DFT results

Calculations on BaCu4Se3 [Cmcm, orthorhombic] with MACE-MPA-0 (machine-learned potential) yield an atomic volume of 20.7 A^3/atom.

With GGA-PBEsol, we obtain for TiMoCo3Pt3 [P-4m2, tetragonal] (under biaxial strain of -1.5% in the (001) plane) a magnetic moment of 0.34 μ_B/atom.

Calculations on ordered Ge0.9Sn0.1 [I-4, tetragonal] (under biaxial strain of -1.6% in the (001) plane) with PET-MAD-S 1.6 (machine-learned potential) yield an energy difference ΔE with respect to the unstrained lattice of 3.869 meV per atom and an avg. in-plane stress (+ = tension) of -1.632 GPa.

Calculations on PbCd3S4 [Cm, monoclinic] with HSE06 hybrid DFT yield an atomic volume of 27.5 A^3/atom.

With GGA-PBEsol, we obtain for FePt [Pmma] an atomic volume of 13.3 A^3/atom. When FePt (P4/mmm) is measured, the volume is 13.80 Å³/atom (diffraction).

With HSE06 hybrid DFT, we obtain for Ba2Bi2O5 [Ima2, orthorhombic] (under biaxial strain of -3% in the (001) plane) a calculated direct band gap of 2.373 eV, an energy difference ΔE with respect to the unstrained lattice of 15.89 meV per atom and an avg. in-plane stress (+ = tension) of -4.348 GPa.

Calculations on Cu2ZnZrSe3Te [Cm, monoclinic] with GGA-PBEsol yield an average of the 4 shortest interatomic distances from the Zr site of 2.688 angstrom.

Calculations on In4Al3Sb7 [R3m, rhombohedral] (R3m-ordered, unlike-pair fraction 14%) with DFT-LDA (remark: doubtful: it includes the strain energy of another functional's geometry) yield a heat of formation of -0.11 eV per atom.